First-principles data

Calculations on BPO4 [C2221] with DFT-r2SCAN yield an enthalpy of formation of -2.5 eV/atom.

Calculations on calcium hydroxide [Pmn2_1] with r2SCAN+rVV10 yield an enthalpy of formation of -2.0 eV/atom. As measured, Ca(OH)2 (P-3m1) has a formation enthalpy of -986.09 kJ/mol (single crystal, 298.15 K, solution calorimetry).

With HSEsol, we obtain for Cu2Mg2SSe2 [R3m] an enthalpy of formation of -0.9 eV/atom.

Calculations on CuMn2O5(OH) [Pmn21] with r2SCAN+rVV10 yield an enthalpy of formation of -1.5 eV/atom.

With DFT-r2SCAN, we obtain for orthorhombic ytterbium fluoride an enthalpy of formation of -4.1 eV/atom. Measurements on it find a formation enthalpy of -1570 kJ/mol (298 K).

Calculations on FLi3O [R-3m] with DFT-r2SCAN yield an enthalpy of formation of -2.4 eV/atom.

With DFT-r2SCAN, we obtain for Co2AlSi2 [P-3m1] an enthalpy of formation of -0.5 eV/atom.

Calculations on CsFe(SeO4)2 [P-3m1] with r2SCAN+U yield an enthalpy of formation of -1.2 eV/atom.

Calculations on Br7GaGe2 [C2/m] with r2SCAN+D4 yield an enthalpy of formation of -0.7 eV/atom.

With DFT-r2SCAN, we obtain for silver indium sulfide [R-3m] an enthalpy of formation of -0.5 eV/atom.

Calculations on RbHSO4·H2O [P1] with rev-vdW-DF2 yield an enthalpy of formation of -1.4 eV/atom.

Calculations on Cs3F6Tl [R-3] with DFT-r2SCAN yield an enthalpy of formation of -2.6 eV/atom.

With DFT-HSE06, we obtain for AlCLi [F-43m] an enthalpy of formation of -0.2 eV/atom.

Calculations on FeAl4(PO4)5 [P-1] with r2SCAN+rVV10 yield an enthalpy of formation of -2.7 eV/atom.

With DFT-PBE, we obtain for AgBaTe3Y [Cmcm] an enthalpy of formation of -1.3 eV/atom.

Calculations on Cu2Te4TiZn [I-42m] with r2SCAN+rVV10 yield an enthalpy of formation of -0.4 eV/atom.

With r2SCAN+rVV10, we obtain for CaNi2As2 [I4/mmm] an enthalpy of formation of -0.7 eV/atom.

With DFT-r2SCAN, we obtain for Al2CeNi4Th [P-6m2] an enthalpy of formation of -0.5 eV/atom.

With r2SCAN+U, we obtain for Co2O5S [I4_1/amd] an enthalpy of formation of -1.4 eV/atom.

Calculations on Lu2O9Zr3 [C2] with DFT-r2SCAN yield an enthalpy of formation of -3.8 eV/atom.

With DFT-PBE, we obtain for LuO4Sb [P2_1/c] an enthalpy of formation of -2.3 eV/atom.

With DFT-r2SCAN, we obtain for In3MnP4 [I-42m] an enthalpy of formation of -0.3 eV/atom.

Calculations on As2EuO7Rb [P1] with DFT-r2SCAN yield an enthalpy of formation of -2.0 eV/atom.

Calculations on HfLu2O6Zn [Pna2_1] with r2SCANh yield an enthalpy of formation of -3.4 eV/atom.

With DFT-r2SCAN, we obtain for BaBeSi [P6_3/mmc] an enthalpy of formation of -0.2 eV/atom.

Calculations on copper aluminum disulfide [Pmc2_1] with DFT-r2SCAN yield an enthalpy of formation of -1.0 eV/atom.

Calculations on NiPd2F6 [P42/mnm] with r2SCAN+U yield an enthalpy of formation of -1.7 eV/atom.

Calculations on AlB2-type TaB2 [P6/mmm] with DFT-PBE yield an enthalpy of formation of -0.7 eV/atom. When it is measured, the formation enthalpy is -194.7 kJ/mol (298 K, calorimetry).

Calculations on BrCTa [R-3m] (no spin) with r2SCAN+rVV10 yield an enthalpy of formation of -0.5 eV/atom.

Calculations on AgB4S8Sc [C2] with DFT-r2SCAN yield an enthalpy of formation of -0.7 eV/atom.

With DFT-HSE06, we obtain for Bi3Li5Mg2 [Imm2] an enthalpy of formation of -0.6 eV/atom.

With r2SCAN+U, we obtain for Fe3O13Ti4 [Cm] an enthalpy of formation of -2.5 eV/atom.